Simulation summary

TPSS run on Hf3N6Nb2Ti (C2/m), uniaxially strained by -1.5% along [001] finished: calculated band gap = 0.00 eV
GW (G₀W₀@PBE) run on AlAsGaSb (P3m1), at the lattice parameters of GaAlPSb finished: calculated band gap = 1.01 eV
PBEsol run on HoLiSe2 (R-3m) finished: calculated band gap = 0.00 eV
BLYP run on CRuTi (P-62m), at the lattice parameters of ZrRuC finished: calculated band gap = 0.00 eV
PBEsol run on CuPt-ordered InP0.5As0.5, under biaxial strain of +3% in the (0001) plane, other dimensions fixed (remark: doubtful: the gap is so narrow that the bands may be crossed or inverted) finished: calculated band gap = 0.02 eV
GW (G₀W₀@PBE) run on zinc-blende ZnSe (F-43m) finished: calculated band gap = 2.09 eV; vs measured: band gap = 2.7 eV (zincblende, 298 K)
r2SCAN run on ordered Sn0.3Si0.7 (R3m) (remark: doubtful: so small a gap may close between the k-points) finished: calculated band gap = 0.04 eV
WC run on B2Mo5Si (T2), at a pressure of 20 GPa finished: calculated band gap = 0.00 eV; vs measured: B2Mo5Si (I4/mcm) at ambient pressure: band gap = 0 eV (a metal, no gap)
HSE03 run on CdMg4S3Se2 (R3m) finished: calculated band gap = 2.98 eV
PBE+D3(BJ) run on AlAs3In3P (P3m1) finished: calculated band gap = 0.32 eV
PBEsol run on CoGa3 (P42/mnm), uniaxially strained by -1.5% along [001] finished: calculated band gap = 0.00 eV; vs measured: unstrained CoGa3 (tetragonal, P42/mnm): band gap = 0 eV (a metal, no gap)
HSEsol run on ClNPt2 (P-4m2) finished: calculated band gap = 0.00 eV
PBEsol run on CN4Nb5 (R-3m), at a pressure of 10 GPa finished: calculated band gap = 0.00 eV
PBE run on In2GaN3 (Imm2) finished: calculated band gap = 0.00 eV
HSE06@PBE run on ordered ZnS0.5Se0.5 (P3m1), under biaxial strain of +1.2% in the (0001) plane finished: calculated band gap = 2.55 eV
revPBE run on 4H-silicon carbide, under biaxial strain of -2.4% in the (0001) plane finished: calculated band gap = 2.02 eV; vs measured: unstrained SiC (4H, P63mc): band gap = 3.25 eV (300 K)